DFT results

AM05 predicts that delafossite CuLaO2 (R-3m) has a calculated band gap of 2.43 eV. Experimentally, unstrained CaS (Fm-3m) has a band gap of 4.4 eV (indirect). PBE0@PBE predicts that rock-salt CaS (Fm-3m) (-0.8% biaxial strain in the (111) plane) has a calculated band gap of 4.13 eV. PBEsol gives Sr4Te3Se (Pm-3m) a calculated band gap of 1.64 eV. GW (G₀W₀@LDA) gives antifluorite disodium telluride a calculated band gap of 3.34 eV. PBE predicts that antifluorite disodium selenide has a calculated band gap of 2.12 eV. LDA gives YLuPt2Sb2 (P-4m2) a calculated band gap of 0.29 eV. When unstrained BN (hexagonal, P63/mmc) is measured, the band gap is 5.96 eV. r2SCAN predicts that w-boron nitride ((10-10) in-plane biaxial strain of -3.6%) has a calculated band gap of 5.52 eV. Measurements on YPtSb (F-43m) find a band gap of 0.16 eV (high-temperature resistivity). PBE0 gives YPtSb (F-43m) a calculated band gap of 1.43 eV. As measured, AlP (F-43m) has a band gap of 2.5 eV. HSE06@PBE gives zinc-blende aluminum monophosphide (F-43m) a calculated band gap of 2.31 eV. As measured, In0.5Ga0.5N (alloy, wurtzite, P63mc) has a band gap of 1.75 eV (film, 295 K, optical absorption). HSE06@PBE predicts that ordered In0.5Ga0.5N (P-4m2) (under uniaxial strain of +1.2% in the [001] direction) has a calculated band gap of 1.33 eV. Experiment gives Li2O (Fm-3m) a band gap of 8.0 eV (single crystal). HSE06@PBE gives Li2O (dilithium oxide) (Fm-3m) a calculated band gap of 6.67 eV. rSCAN predicts that Zn2AuGe (F-43m) has a calculated band gap of 0.00 eV. HSE06@PBE predicts that LaPS4 (I-4) has a calculated band gap of 2.37 eV. As measured, unstrained ZnO (P63mc) has a band gap of 3.37 eV (300 K). RPBE gives wurtzite zinc monoxide (P6_3mc) (-1.5% biaxial strain parallel to (0001), zero out-of-plane strain) a calculated band gap of 1.10 eV. GW (G₀W₀@PBE) gives ordered Cd0.5Zn0.5S (P-4m2) ((001) in-plane biaxial strain of +2.4%) a calculated band gap of 2.40 eV. PBE gives Zr2NbCN2 (I4mm) a calculated band gap of 0.00 eV.